Calculations on PtS2Se2Sn (No. 156) (+2.25% shear strain between [11-20] and [0001]) with optB88-vdW (remark: doubtful: the gap is so narrow that the bands may be crossed or inverted) yield a calculated E_gap of 0.07 eV.
Calculations on lanthanum titanium ruthenium oxide (La2TiRuO6) (No. 123) with r²SCAN yield a lattice parameter a of 3.977 Å, a lattice parameter c of 7.783 Å, a density ρ of 7.053 g cm⁻³, an average nearest-neighbour interatomic distance of 2.101 Å, a minimum first-shell distance around Ti of 1.888 Å and a longest Ti bond length in the first coordination shell of 1.988 Å.
Calculations on zirconium vanadium nitride (ZrV2N3) (No. 139) (on the lattice of ZrTi2N3) with GGA-PBE yield a density of states N(E) averaged over approximately EF ± 0.2 eV of 0.722 states/eV per atom.
Calculations on zirconium nitride (ZrN) (No. 225) (on the lattice of TiN) with LDA yield a B0 of 718 GPa. In experiments on unstrained ZrN (cubic rocksalt, Fm-3m), the bulk modulus is 249 GPa.
Calculations on magnesium oxide (MgO) (No. 123) with optB88-vdW yield a volume of 15.2 Å3/atom. As measured, MgO (Fm-3m) has a volume of 9.35 Å³/atom (300 K, diffraction).
With r²SCAN, we obtain for wurtzite TeZn (No. 186) (+3% biaxial strain in the (0001) plane) a calculated E_gap of 1.55 eV. Experiment gives TeZn (P63mc) a band gap of 2.3 eV (nanostructure, micro-photoluminescence of single nanowires at room temperature).
With GGA-PBE, we obtain for SeTeZn2 (No. 115) a volume of 26.5 Å3/atom.
With GW (G0W0 from PBE), we obtain for silver aluminum sulfide (AgAlS2) (No. 156) a calculated E_gap of 2.82 eV. Experimentally, AgAlS2 (chalcopyrite, I-42d) has a band gap of 3.13 eV.
With GGA-PBE, we obtain for Co3PdPt3 (R3) (on the lattice of Co3PdNi3) a density of states N(E) averaged over approximately EF ± 0.2 eV of 1.021 states/eV per atom, a spin polarisation near the Fermi level of -15.44 % and a maximum local spin moment of 1.573 μ_B.
With GGA-PBEsol, we obtain for Hg2CrO4 (I4/mmm) a calculated E_gap of 0.00 eV.
With RPBE, we obtain for Pt2NiCuAl5 intermetallic (No. 156) (at 1.5 GPa) a volume of 16.9 Å3/atom.
Calculations on Ge3SiSn2 (No. 156) (+0.75% biaxial strain in the (0001) plane) with r²SCAN yield an elastic strain energy of 1.148 meV per atom and an average of the two in-plane principal stresses (tension taken as positive) of 1.093 GPa.
With r²SCAN, we obtain for tetragonal O3PbTi (No. 99) (+1.6% uniaxial strain along [110], other dimensions held) (remark: without LO-TO splitting) a highest Γ-point phonon frequency of 715 cm^-1. Experimentally, unstrained O3PbTi (tetragonal perovskite, P4mm) has a highest zone-centre phonon of 626.8 cm⁻¹ (ceramic, 300 K, unpolarised Raman).
Calculations on ZnHfO3 (Cm) with GGA-PBE yield a mean radius of the first coordination shell around the hafnium site of 2.072 Å.
With rVV10, we obtain for HfSSe (P3m1) (+2% uniaxial strain along [11-20]) an elastic strain energy of 3.337 meV per atom and a uniaxial stress (tension positive) of 2.212 GPa.
With r²SCAN, we obtain for C5Si3Ti2 (No. 156) (at 2 GPa) a volume of 11.3 Å3/atom.